Simulation summary

We ran MS-B86bl on InZr7 (Fm-3m) and found that its formation energy from the elements is -0.09 eV per atom.
We ran HSE on ordered Ba0.5Sr0.5SeO3 (R-3) (+0.5% uniaxial strain along [1-100]) and found that its calculated minimum direct band gap is 5.953 eV.
We ran GGA-PBEsol on Ga2CuAgO4 (P-6m2) and found that its atomic volume is 11.4 Å3/atom.
We ran GGA-PBEsol on AlKCs2H6 (Fm-3m) and found that its hole effective mass mh* harmonically averaged over directions is 3.024 mₑ, its G_VRH is 17.51 GPa, its Young's modulus (Voigt–Reuss–Hill average) is 42.22 GPa, its stiffness matrix element C11 is 48.71 GPa and its stiffness matrix element C12 is 11.50 GPa.
In the lab, unstrained Ti2CGe (P63/mmc) shows a band gap of 0 eV (a metal, no gap). When Ti2CGe MAX phase (P63/mmc) (+1.5% biaxial strain in the (10-10) plane) is calculated with r2SCAN+D3(BJ)-ATM, the calculated band gap Eg is 0.00 eV.
We ran r2SCAN+D3(BJ) on Sb2Sc2SeS3Te2 (Cm) and found that its average distance between Se and its 3 nearest neighbours is 2.693 Å and its average distance between S and its 3 nearest neighbours is 2.611 Å.
When Au3Na2KSbP (R3m) is calculated with GGA-PBEsol, the G_VRH is 14.02 GPa, the Young's modulus (Voigt–Reuss–Hill average) is 36.63 GPa, the maximum zone-centre phonon frequency ω_max of the modelled cell is 329.3 cm^-1, the formation energy referenced to the R-3m phases of KNa2Au3P2 and KNa2Au3Sb2 is 8.470 meV per atom, the Poisson's ratio (Voigt–Reuss–Hill average) is 0.306 and the polycrystalline P-wave velocity is 2.663 km s⁻¹.
We ran HSE on Cu2NiSc3 (Cmmm) (-3% biaxial strain in the (001) plane) (remark: doubtful) and found that its E(ε) − E(0) is 15.10 meV per atom.
When AuPd4Fe (Pmmm) is calculated with v2-sregTM, the total magnetic moment per atom is 0.69 μ_B/atom.
We ran DD-RSH-CAM+SOC on Sr5Sb2OTe (P4/mmm) and found that its calculated band gap Eg is 1.52 eV.
We ran HSE on ZnCaSr2 (P4mm) and found that its calculated band gap Eg is 0.00 eV.
When Mn2V3TaTi4 (Amm2) (+2% uniaxial strain along [100]) is calculated with PET-OMAD-S (machine-learned potential), the atomic volume is 14.0 Å3/atom.